DFT results

Task: estimate the DFT (PBEsol) result for the (010) surface of PtCu3 in C2/m (8.1 Å film).
Answer: mean distance to the nearest neighbour 2.500 Å, distance between the film's outermost nuclei 6.644 Å and shortest distance between two atoms 2.469 Å

Q: What does DFT (PBE) give for V_Hf⁰ in Hf2CSn MAX phase (32-atom cell) (remark: doubtful)?
A: The density of states within about 0.4 eV of the Fermi level is 0.314 states/eV per atom.

Task: estimate the DFT (PBEsol) result for the (110) surface of chalcopyrite cadmium tin arsenide in I-42d (8.6 Å film).
Answer: surface energy 0.55 J/m2

Task: estimate the DFT (PBEsol) result for the (11-20) surface of wurtzite aluminum nitride in P63mc (9.3 Å film).
Answer: electron affinity 2.89 eV
Experiment gives AlN (P63mc) an electron affinity of 1.9 eV.

Task: estimate the MEAM (force field) result for hexagonal AlCo in P-6m2.
Answer: volume 13.1 Å³/atom

Task: estimate the SevenNet-l3i5 (machine-learned potential) result for the (110) surface of MoSi2-type Hf2Cu in I4/mmm (11.0 Å film).
Answer: surface energy 1.41 J/m2

Task: estimate the MACE-MPA-0 (machine-learned potential) result for trigonal In2CS in P3m1.
Answer: elastic constant C44 9.47 GPa, Poisson's ratio (Hill average) 0.308, longitudinal speed of sound in a polycrystal 3.486 km/s, transverse speed of sound in a polycrystal 1.835 km/s and elastic Debye temperature 221.5 K

Q: What does HSE06@PBE give for a neutral Al-on-In antisite in InGaAl2N4 in P-42m (32-atom cell)?
A: The calculated widest gap near the Fermi level is 3.043 eV and the calculated gap between filled and empty levels is 3.043 eV.

Q: What does DFT (PBEsol) give for the (11-20) surface of rhombohedral ordered AlP0.5As0.5 in R3m (9.9 Å film)?
A: The ionization potential is 5.50 eV.

Task: estimate the PET-OMat-S (machine-learned potential) result for V_Al⁰ in trigonal AlScInN3 in P3m1 (24-atom cell, from the pure elements).
Answer: formation energy 6.91 eV

Q: What does PET-MAD-S 1.6 (machine-learned potential) give for monoclinic Lu2Y2N3F3 in Pm?
A: The highest zone-centre vibration of the computed cell is 660.6 cm⁻¹.

Q: What does AM05 give for tetragonal ZrNbO4 in P-4m2 (remark: doubtful)?
A: The density of states within about 0.4 eV of the Fermi level is 0.483 states/eV per atom.

Task: estimate the PET-OMat-S (machine-learned potential) result for the (311) surface of face-centered cubic gold (8.6 Å film).
Answer: surface energy 0.80 J/m2
Experimentally, Au (Fm-3m) has a mean surface energy of 1.35 J/m² (solid-vapor).

Q: What does DFT (PBEsol) give for trigonal ordered MgS0.5Te0.5 in P3m1?
A: The lattice constant a is 4.293 Å, the lattice constant c is 13.80 Å, the density is 3.141 g/cm³, the mean distance to the nearest neighbour is 2.553 Å and the shortest distance between two atoms is 2.432 Å.

Task: estimate the DFT (PBEsol) result for monoclinic ordered Ge1.5Si3.5C in Cm.
Answer: formation energy 0.22 eV/atom

Q: What does optB86b-vdW give for monoclinic ordered PbSn0.5Si0.5Cl6 in C2?
A: The calculated band gap is 2.37 eV.

Q: What does DFT (PBE) give for trigonal In3AlGa2N6 in P31m?
A: The volume is 13.7 Å³/atom.

Q: What does r2SCAN meta-GGA give for orthorhombic Ag2Cu3NiSn2 in Amm2?
A: The density of states within about 0.4 eV of the Fermi level is 0.373 states/eV per atom.

Task: estimate the DFT-LDA result for the (100) surface of AlVO4 in I-4m2 (5.5 Å film).
Answer: electron affinity 6.95 eV

Task: estimate the r2SCAN meta-GGA result for V_P⁰ (next to 1 Al and 3 In) in triclinic AlIn5P2As3Sb in P1 (36-atom cell, from the pure elements) (remark: doubtful).
Answer: formation energy 2.97 eV

Q: What does DFT-LDA give for a two-dimensional structure of ordered WSe1.5S0.5 (remark: doubtful)?
A: The ionization potential is 5.34 eV.

Q: What does PET-MAD-S 1.6 (machine-learned potential) give for orthorhombic Pt3Pd3GeSi2 in Amm2?
A: The shear modulus (Hill average) is 32.65 GPa, the Young's modulus (Hill average) is 90.28 GPa and the Poisson's ratio (Hill average) is 0.382.

Task: estimate the r²SCAN+SOC result for a two-dimensional structure of ordered Zr0.5Ti0.5Te0.5Se1.5.
Answer: work function 5.17 eV

Q: What does PBE+D3(BJ) give for a two-dimensional structure of rhombohedral tungsten disulfide (1 layer)?
A: The cleavage energy is 0.55 J/m2.

Task: estimate the DFT (PBEsol) result for B2 AgSc in Pm-3m.
Answer: lattice constant a 3.385 Å, density 6.544 g/cm³, mean distance to the nearest neighbour 2.931 Å and shortest distance between two atoms 2.931 Å
Measurements on AgSc (Pm-3m) find a = 3.412 Å (CsCl type, 298 K).

Q: What does r2SCAN meta-GGA give for Ge_Mg⁰ (site 2 of 2) in rhombohedral Mg2TiGeO6 in R3 (40-atom cell)?
A: The mean outward shift of the defect site's first shell of neighbours is 0.090 Å and the largest shift of a host atom is 0.128 Å.

Task: estimate the PBE+D3(BJ) result for monoclinic ordered In0.5Al0.5Se in Cm.
Answer: density 5.213 g/cm³, mean distance to the nearest neighbour 2.566 Å, lattice constant a 11.37 Å, lattice constant b 3.941 Å, β of the conventional cell 110.3 ° and mean distance from Al to its 4 nearest neighbours 2.550 Å

Task: estimate the DFT (PBEsol) result for MnP-type nickel monosilicide in Pnma.
Answer: lattice constant a 5.080 Å, lattice constant b 3.375 Å, lattice constant c 5.506 Å, density 6.106 g/cm³, mean distance to the nearest neighbour 2.263 Å and shortest distance between two atoms 2.263 Å
When it is measured, a = 5.186, b = 3.331 Å (orthorhombic Pnma, Pnma setting, powder XRD, on the paper's own axes) and the density is 5.97 g/cm³ (orthorhombic, calculated from X-ray lattice constants).

Task: estimate the DFT (PBEsol) result for Y_Sc⁰ in rhombohedral YSc2Ga2N5 in R-3m (30-atom cell, from the pure elements).
Answer: formation energy 0.77 eV

Q: What does DFT (PBEsol) give for the (110) surface of tetragonal TiPdZn2 in P4/mmm (8.5 Å film)?
A: The density of states within about 0.2 eV of the Fermi level is 0.881 states/eV per atom.

Task: estimate the DFT (PBE) result for tetragonal Zr3SnO8 in I-42m.
Answer: density 6.168 g/cm³, mean distance to the nearest neighbour 2.050 Å, lattice constant a 5.128 Å, lattice constant c 10.66 Å, mean distance from Sn to its 4 nearest neighbours 1.998 Å and mean distance from Zr to its 4 nearest neighbours 2.103 Å

Task: estimate the DFT (PBE) result for the (100) surface of WGeSi in C2/m (8.3 Å film) (remark: doubtful: it includes the strain energy of another functional's geometry).
Answer: surface energy 1.89 J/m2